Computed values

Task: estimate the HSE06 result for Ca₄ZrN₄ (space group P1̄, No. 2).
Answer: calculated VBM–CBM gap 2.1 eV

Q: What does r2SCAN+rVV10 give for Pb4P3 (space group R-3m)?
A: The density ρ is 8.36 g/cm^3, the energy relative to competing phases is 21 meV/atom, the atomization energy per atom is 3.31 eV atom⁻¹ and the N(E_F) is 0.31 per eV per atom.

Task: estimate the HSE06 result for LuWO₄ (space group P2/c, No. 13).
Answer: calculated VBM–CBM gap 1.6 eV

Task: estimate the r2SCAN+rVV10 result for La4Sb3 (space group I-43d).
Answer: net magnetization 0.0 μ_B/atom

Q: What does r²SCAN give for CoSi₁₅(CN₂)₈N₁₆ (space group P1, No. 1)?
A: The density ρ is 2.32 g/cm^3, the energy relative to competing phases is 132 meV/atom and the atomization energy per atom is 5.83 eV atom⁻¹.

Q: What does r²SCAN give for Pt₇SnSb₂ (space group I4/mmm, No. 139)?
A: The density ρ is 15.83 g/cm^3, the energy relative to competing phases is 15 meV/atom, the atomization energy per atom is 5.13 eV atom⁻¹ and the N(E_F) is 0.21 per eV per atom.

Task: estimate the r²SCAN result for β-MgMoO4 (space group C2/m).
Answer: r2SCAN-calculated ε_inf 3.17

Task: estimate the r²SCAN result for HoGa₂ (space group P6/mmm, No. 191).
Answer: rigidity modulus 64 GPa and Young's modulus 152 GPa

Task: estimate the r²SCAN result for a Tm₂GeTe(101̄7) slab (space group R3̄m, No. 166).
Answer: surface energy γ 0.8 J/m²

Task: estimate the HSEsol result for Cs₄LaSc₃P₈S₂₈ (space group C2, No. 5).
Answer: average volume per atom 27 A^3/atom

Q: What does r2SCAN+rVV10 give for BaHCl₃ (space group P2₁/c, No. 14)?
A: The average volume per atom is 25 A^3/atom.

Q: What does r²SCAN give for Ti15VSi16 (space group Cm)?
A: The rigidity modulus is 106 GPa and the Young's modulus is 260 GPa.

Task: estimate the r2SCAN+rVV10 result for a CuHg₂InSe₄(001) slab (space group I4̄2m, No. 121).
Answer: surface energy γ 0.3 J/m²

Q: What does a search for hops corrected in HSE06 (with a learned potential, which alone relaxed some or all structures) give for Ba₃SiO₅ (space group I4/mcm, No. 140)?
A: The 3D migration barrier of interstitial H (HSE06) is 1.081 eV.

Q: What does HSE06 give for BaSr3Ti4O12 (space group I4mm)?
A: The bandgap calculated with spin–orbit coupling (SOC) is 3.38 eV, the density ρ is 5.38 g/cm^3 and the energy relative to competing phases is 5 meV/atom.
When Ba0.25Sr0.75TiO3 (alloy, Pm-3m) is measured, the band gap is 3.4 eV (film, UV-vis spectrophotometry).

Task: estimate the HSE06 result for Ti₃Sn₂O₁₀ (space group Cmm2, No. 35).
Answer: calculated lowest direct bandgap 3.40 eV

Q: What does r2SCAN0 give for YScO3 (space group Pnma)?
A: The average volume per atom is 12 A^3/atom.

Task: estimate the r²SCAN result for Rh₁₈Zn₁₁B₈ (space group P4/mbm, No. 127).
Answer: rigidity modulus 86 GPa and Young's modulus 228 GPa

Task: estimate the r²SCAN result for PmTiSbO₆ (space group P312, No. 149).
Answer: r2SCAN-calculated ε_inf 4.27

Q: What does r2SCANh give for Hg8Zn7VO16 (space group C2/m)?
A: The density ρ is 9.25 g/cm^3 and the energy relative to competing phases is 119 meV/atom.

Q: What does HSE06 give for double perovskite LiLa₂TaO₆?
A: The average volume per atom is 13 A^3/atom.

Task: estimate the r²SCAN result for a MAX-phase Cr₂AlC(101̄0) slab (remark: on (10−10), O next to Al and Cr, H to Cr).
Answer: r2SCAN dissociative adsorption energy of H₂O (adjacent fragments) -1.78 eV

Task: estimate the r²SCAN result for CdZr₃N₄ (space group I4/mmm, No. 139).
Answer: density ρ 7.42 g/cm^3, energy relative to competing phases 221 meV/atom, atomization energy per atom 6.02 eV atom⁻¹ and N(E_F) 0.26 per eV per atom

Q: What does r2SCAN, against HSE06's band edges give for the Sb(Hf) defect in HfZrO₄ (space group P4̄m2, No. 115)?
A: The donor transition level below the conduction band minimum is 2.47 eV, the acceptor level position above E_v is 3.49 eV and the deepest defect level measured from the nearest band edge is 2.47 eV.